Computed values

Calculations on the MgMnPtRh (110) surface [F-43m] (4.3 Å film) with DFT (r2SCAN) yield a net spin moment of 1.1 Bohr magnetons per atom.

With hybrid DFT (HSE06), we obtain for the Al_Pb defect in CdNa2O4Pb [P2/m] (1 in 4) a calculated gap between the highest occupied and lowest unoccupied levels of 0.301 eV, a total spin magnetic moment of the cell of 1 μ_B and a largest on-site spin moment of 0.296 μ_B.

With hybrid DFT (HSE06), we obtain for Al substituting for Ga in Ga4GeSb2Te [I-42m] (1 in 16) a calculated max. energy gap near EF of 0.917 eV and a calculated gap between the highest occupied and lowest unoccupied levels of 0.917 eV.

Calculations on S2Se2SnZr [Pmn21] with rVV10 (remark: without LO-TO splitting) yield a highest Γ-point phonon frequency of 302 cm⁻¹.

With DFT (LDA), we obtain for LiH4PCO3 [P21/c] (remark: doubtful: it includes the strain energy of another functional's geometry) an E_form of -1.5 eV/atom.

Calculations on SnPb3HgSe5 [Cm] with DFT (r2SCAN) yield an orientationally averaged effective hole mass (harmonic average) of 0.279 m₀.

With DFT (r2SCAN), we obtain for the Ca4Mg (001) surface [I4/m] (10.0 Å film) an average nearest-neighbour interatomic distance of 3.451 angstrom, a film thickness t from the outermost nuclear positions of 8.083 angstrom and a minimum nearest-neighbour distance of 3.433 angstrom.

With vdW-DF2, we obtain for the C2Ta2Ti (110) surface [C2/c] (17.7 Å film) a DOS within ~0.2 eV of EF of 0.526 states/eV per atom.

With DFT (r2SCAN), we obtain for the (10-10) surface of ScPdGa [P-62m] (6.3 Å film) an average nearest-neighbour interatomic distance of 2.634 angstrom, a film thickness t from the outermost nuclear positions of 4.623 angstrom and a minimum nearest-neighbour distance of 2.577 angstrom.

Calculations on the neutral Pd_Co defect in CoFe3Pd4 [C2/m] (32-atom cell) with DFT (PBEsol) yield an average outward movement of the atoms coordinating the defect site of 0.043 angstrom and a largest displacement of a host atom of 0.048 angstrom.

When Co2TlSe2 (I4/mmm) is measured, the volume is 19.73 Å³/atom (diffraction). With DFT (r2SCAN), we obtain for Co2TlSe2 [I4/mmm] (remark: doubtful: it relaxed to a cell whose proportions differ from the given one's by over 8%) a V/N of 21 Å³/atom.

With DFT (PBEsol), we obtain for Au8Sn [I4/mmm] a V/N of 18 Å³/atom.